Calculated properties

WTiO4 [Cmmm], +1% biaxial strain in the (010) plane
functional: CHGNet 0.3.0 (machine-learned potential)
remark: doubtful: it relaxed to a cell whose proportions differ from the given one's by over 8%
atomic volume: 11.7 Å^3/atom

Al5P2As3 [I-4m2]
functional: PBEsol
remark: without LO-TO splitting
maximum zone-center phonon frequency (no LO-TO splitting): 444 cm⁻¹

Ag10Cu2Sn3Sb [Pm], +0.8% uniaxial strain along [010]
functional: PBEsol
atomic volume: 17.6 Å^3/atom

CaBi2 [Cmcm]
functional: BLYP
atomic volume: 34.2 Å^3/atom
measured: volume 30.82 Å³/atom (diffraction)